Calculated properties

According to PET-OMAD-S (machine-learned potential), 2H-silicon carbide (+2% (0001) biaxial strain, out-of-plane dimension fixed) has an E<sub>strain</sub> of 15.00 meV per atom and a direction-averaged in-plane stress σ<sub>ip</sub> (positive for tension) of 11.09 GPa.

According to r2SCAN+rVV10, a sheet of CdTeMoO6 has a calculated E<sub>gap</sub> of 3.58 eV.

According to PET-OMat-S (machine-learned potential), CdCrF<sub>4</sub> (I4/mcm) has an arithmetic mean of the Voigt and Reuss shear moduli of 31.70 GPa, a Hill-averaged Young's modulus of 84.50 GPa, a stiffness matrix element C11 of 118.8 GPa, a stiffness matrix element C12 of 63.18 GPa, a stiffness matrix element C13 of 59.91 GPa and a stiffness matrix element C33 of 160.3 GPa.

According to DFT (PBE), BeZnSeTe (P3m1) has a volume of 23.2 A^3/atom.

At the DFT (PBEsol) level, In<sub>2</sub>Ga<sub>3</sub>AlN<sub>6</sub> (P3m1) shows an average electron effective mass of 0.12 m_e.

At the MACE-MPA-0 (machine-learned potential) level, Ag2Cu3PdSn2 (Pm) shows a volume of 16.4 A^3/atom.

According to PET-OMat-S (machine-learned potential), Re<sub>3</sub>B (Cmcm) (-1% isotropic strain within the (001) plane) has a volume of 12.5 A^3/atom. As measured, unstrained Re3B (Cmcm) has a volume of 12.21 Å³/atom (diffraction).

At the vdW-DF2 level, HfZr<sub>2</sub>SiO<sub>8</sub> (Pm) shows an average electron effective mass of 0.77 m_e.

According to DFT (PBEsol), PbSi<sub>2</sub>C<sub>3</sub> (P3m1) (remark: without LO-TO splitting) has a top zone-centre optical mode of 867 1/cm.

According to GFN1-xTB (tight binding), BN (boron nitride) (P-6m2) (+2% isotropic strain within the (0001) plane) has a lowest optical phonon frequency at Γ (imaginary shown as negative) of 13.86 1/cm.

At the DFT (PBE) level, BaSrSb<sub>4</sub>O<sub>12</sub> (P2/m) shows a heat of formation of -1.91 eV per atom.

According to SCAN, KLiNb<sub>2</sub>O<sub>6</sub> (R3m) has a volume of 15.3 A^3/atom.

According to DFT (r2SCAN), In<sub>3</sub>P<sub>2</sub>As (Imm2) has a heat of formation of -0.38 eV per atom.

According to DFT (LDA), alpha-SnS (Pnma) has a lowest optical phonon frequency at Γ (imaginary shown as negative) of 44.18 1/cm.

According to DFT (PBE), ZnIn2SnO6 (R-3) (remark: doubtful) has a reciprocal of the direction-averaged inverse hole effective mass of 1.649 m_e.

At the DFT (PBEsol) level, FeCo<sub>3</sub> (Pm-3m) shows a density of states within about 0.2 eV of the Fermi energy of 1.112 states/eV per atom, a spin polarisation of the electronic states near the Fermi level of -54.16 %, a maximum local spin moment of 2.484 μ_B and a relative total energy (Cmmm phase taken as zero) of -6.84 meV per atom.